{"compound": "cubic LiNaO", "space_group": "F-43m", "method": "PBEsol", "ω_max(Γ) of the simulation cell [cm^-1]": 467.1}
{"compound": "antifluorite lithium oxide", "system": "under biaxial strain of +2.4% in the (111) plane, other dimensions fixed", "method": "r2SCAN", "remark": "doubtful: the cell isn't fully relaxed", "strain energy [meV/atom]": 2.800, "mean biaxial stress (tension positive) [GPa]": 4.227}
{"compound": "Ag2In3", "space_group": "P-3m1", "method": "PBEsol", "atomic volume [A^3/atom]": 22.3}
{"compound": "ε-zirconium dihydride", "system": "under 15 GPa pressure", "method": "PET-OMAD-S (machine-learned potential)", "stiffness matrix element C44 [GPa]": 39.44, "ν (Hill average)": 0.395, "polycrystalline longitudinal sound velocity [km s⁻¹]": 6.142, "transverse elastic wave velocity in the polycrystal [km s⁻¹]": 2.556, "Debye temperature (elastic) [K]": 428.2}
{"compound": "tetragonal Al6WTi", "space_group": "P4/mmm", "method": "PBEsol", "remark": "without LO-TO splitting", "highest Γ-point phonon frequency [cm^-1]": 374}
{"compound": "ScAlP2", "space_group": "P-4m2", "method": "PBEsol", "stiffness matrix element C13 [GPa]": 63.72, "stiffness matrix element C33 [GPa]": 114.9, "stiffness matrix element C44 [GPa]": 4.53, "ν (Hill average)": 0.435, "polycrystalline longitudinal sound velocity [km s⁻¹]": 6.028, "transverse elastic wave velocity in the polycrystal [km s⁻¹]": 2.047}
{"compound": "ScPd", "space_group": "Pm-3m", "method": "PET-OMAD-S (machine-learned potential)", "ν (Hill average)": 0.354, "polycrystalline longitudinal sound velocity [km s⁻¹]": 4.731, "transverse elastic wave velocity in the polycrystal [km s⁻¹]": 2.247, "Debye temperature (elastic) [K]": 290.5, "expt.": "Debye temperature 310 K (CsCl type, calorimetric, extrapolated to 0 K)"}
{"compound": "hexagonal MgYGe", "space_group": "P6_3/mmc", "method": "PBEsol", "formation enthalpy [eV per atom]": -0.58}
{"compound": "cubic scandium chloride", "space_group": "Pm-3m", "method": "r2SCAN", "calculated density [g/cm³]": 2.050, "average nearest-neighbor distance [Å]": 2.484, "lattice parameter a [Å]": 4.968, "⟨d_NN⟩ (Cl site, 2-fold coordination) [Å]": 2.484, "expt.": "ScCl3 (D0_5 type, R-3): density 2.39 g/cm³"}
{"compound": "B1 niobium carbide", "system": "+1% biaxial strain parallel to (001)", "method": "PBEsol", "average DOS within approximately ±0.2 eV of the Fermi level [states/eV per atom]": 0.367, "mean Fermi velocity ⟨v_F⟩ [10⁵ m/s]": 8.097, "Drude plasma energy ħω_p averaged over directions [eV]": 7.468, "ab-plane unscreened plasma frequency [eV]": 7.466, "Drude ħω_p (c-axis component) [eV]": 7.473, "directionally averaged resistivity–mean free path product [10⁻¹⁶ Ω m²]": 7.197}
{"compound": "InBNSb", "space_group": "R3m", "method": "PBEsol", "atomic volume [A^3/atom]": 17.1}
{"compound": "cubic boron nitride", "space_group": "F-43m", "system": "+1% biaxial strain parallel to (111)", "method": "PBEsol", "atomic volume [A^3/atom]": 6.0, "expt.": "unstrained BN (F-43m): volume 5.91 Å³/atom (diffraction)"}